Simulation summary

formula; space group; case; functional; remark; result; expt.
CaScGa8; C2/m, #12; on the lattice of BaScGa8; optB88-vdW; doubtful; density of states N(E) averaged over approximately EF ± 0.2 eV 0.440 states/eV per atom; -
K2Mg3Ga3; R3m, #160; -; PBE+D3; -; density of states N(E) averaged over approximately EF ± 0.2 eV 0.307 states/eV per atom; -
InGa2Sb2As; P3m1, #156; -; DFT-PBEsol; -; density of states N(E) averaged over approximately EF ± 0.2 eV 0.084 states/eV per atom; -
α-Sr2VO4; I4/mmm; +1.5% biaxial strain in the (110) plane; DFT-r2SCAN; -; "density of states N(E) averaged over approximately EF ± 0.2 eV 0.273 states/eV per atom; DOS spin polarization near EF 98.24 %; largest local magnetic moment (spin contribution) 1.005 Bohr magnetons; E_strained − E_unstrained 4.768 meV atom⁻¹; direction-averaged in-plane stress σip (positive for tension) 3.981 GPa"; -
face-centered cubic Au; -; -; revTPSS; -; "density of states N(E) averaged over approximately EF ± 0.2 eV 0.279 states/eV per atom; ⟨vF⟩ 13.59 10⁵ m/s; polycrystalline shear modulus in the Voigt-Reuss-Hill approximation 29.94 GPa; Hill-averaged Young's modulus 85.00 GPa; single-crystal elastic constant C11 197.9 GPa; single-crystal elastic constant C12 165.7 GPa"; shear modulus 28 GPa (fcc, 293 K), Young's modulus 74.5 GPa (electrodeposit), C11 186 GPa (fcc, single crystal, 298 K), C12 157 GPa (fcc, single crystal, 298 K)
SbAl3N4; P-43m; -; DFT-PBE; -; density of states N(E) averaged over approximately EF ± 0.2 eV 0.338 states/eV per atom; -
ordered NbSe1.5Te0.5; -; nanosheet; DFT-PBEsol; -; density of states N(E) averaged over approximately EF ± 0.2 eV 0.846 states/eV per atom; -
Hg2ZnSe2Te; Immm, #71; -; DFT (LDA); -; density of states N(E) averaged over approximately EF ± 0.2 eV 0.408 states/eV per atom; -
MoGeSi; I4mm, #107; +1.6% biaxial strain in the (001) plane; DFT-PBEsol; doubtful: the average over energy may be far from the value at the Fermi level itself, and can even change the other way; density of states N(E) averaged over approximately EF ± 0.2 eV 0.113 states/eV per atom; -
Ta3W2Ru5; P4/mmm, #123; -; DFT-PBEsol; -; density of states N(E) averaged over approximately EF ± 0.2 eV 1.014 states/eV per atom; -
CsCl-type CoSi; Pm-3m, #221; -; DFT-PBEsol; -; "density of states N(E) averaged over approximately EF ± 0.2 eV 0.905 states/eV per atom; ⟨vF⟩ 2.591 10⁵ m/s; DOS spin polarization near EF -51.60 %; largest local magnetic moment (spin contribution) 0.437 Bohr magnetons; relative energy vs. the P213 polymorph 204.2 meV atom⁻¹"; -
CeRhCd2In3; P-4m2, #115; -; DFT (LDA); -; "density of states N(E) averaged over approximately EF ± 0.2 eV 1.214 states/eV per atom; DOS spin polarization near EF 53.93 %; largest local magnetic moment (spin contribution) 0.585 Bohr magnetons"; -
bcc Ta; -; -; DFT-r2SCAN; -; "density of states N(E) averaged over approximately EF ± 0.2 eV 1.255 states/eV per atom; ⟨vF⟩ 6.170 10⁵ m/s"; -
CoPd; P-6m2, #187; -1.2% uniaxial strain along [11-20]; DFT (LDA); -; "density of states N(E) averaged over approximately EF ± 0.2 eV 1.051 states/eV per atom; ⟨vF⟩ 3.247 10⁵ m/s; DOS spin polarization near EF -72.99 %; largest local magnetic moment (spin contribution) 1.879 Bohr magnetons"; unstrained CoPd (alloy, Fm-3m): ordered moment 2 μB (for Co, neutron diffuse scattering)
Rb2AgMnF6; Fm-3m, #225; +1.6% uniaxial strain along [111], other dimensions held; DFT-PBEsol; -; "density of states N(E) averaged over approximately EF ± 0.2 eV 0.221 states/eV per atom; DOS spin polarization near EF 100 %; largest local magnetic moment (spin contribution) 3.334 Bohr magnetons; E_strained − E_unstrained 0.850 meV atom⁻¹; axial stress under uniaxial loading (tensile positive) 1.152 GPa"; -
TiNiSi2; P4/mmm, #123; -3% biaxial strain in the (001) plane; DFT-PBE; -; "density of states N(E) averaged over approximately EF ± 0.2 eV 0.520 states/eV per atom; E_strained − E_unstrained 20.81 meV atom⁻¹; direction-averaged in-plane stress σip (positive for tension) -9.281 GPa"; -
Ni4Si3Ge; Pm; -0.75% biaxial strain in the (010) plane; DFT-PBEsol; -; density of states N(E) averaged over approximately EF ± 0.2 eV 0.285 states/eV per atom; -
ZrTi2VSi4; Pmmm, #47; +3% shear strain between [100] and [010]; DFT-PBE; -; density of states N(E) averaged over approximately EF ± 0.2 eV 0.565 states/eV per atom; -
ordered GaAs0.25Sb0.75; R3m, #160; on the lattice of In4AsSb3; DFT-PBEsol; doubtful; density of states N(E) averaged over approximately EF ± 0.2 eV 0.077 states/eV per atom; -
NiCu2Zn; P4/mmm, #123; +1.6% biaxial strain in the (001) plane, other dimensions held; DFT-PBEsol; -; "density of states N(E) averaged over approximately EF ± 0.2 eV 0.284 states/eV per atom; ⟨vF⟩ 6.617 10⁵ m/s; E_strained − E_unstrained 6.110 meV atom⁻¹; direction-averaged in-plane stress σip (positive for tension) 5.340 GPa"; -
Li2F; P-3m1, #164; on the lattice of Ag2F; DFT-PBE; -; "density of states N(E) averaged over approximately EF ± 0.2 eV 0.145 states/eV per atom; single-crystal elastic constant C11 26.01 GPa; single-crystal elastic constant C12 31.18 GPa; single-crystal elastic constant C13 -13.60 GPa; single-crystal elastic constant C33 37.34 GPa; single-crystal elastic constant C44 -0.97 GPa"; -
ilmenite-type CoMnO3; -; -; DFT (LDA); -; "density of states N(E) averaged over approximately EF ± 0.2 eV 0.601 states/eV per atom; largest local magnetic moment (spin contribution) 2.251 Bohr magnetons"; -
PtSiCSn; P3m1; at 9 GPa; rev-vdW-DF2; -; density of states N(E) averaged over approximately EF ± 0.2 eV 0.305 states/eV per atom; -
Ni2PI; Pmn21, #31; on the lattice of Cr2PI; DFT-PBE; -; density of states N(E) averaged over approximately EF ± 0.2 eV 0.630 states/eV per atom; -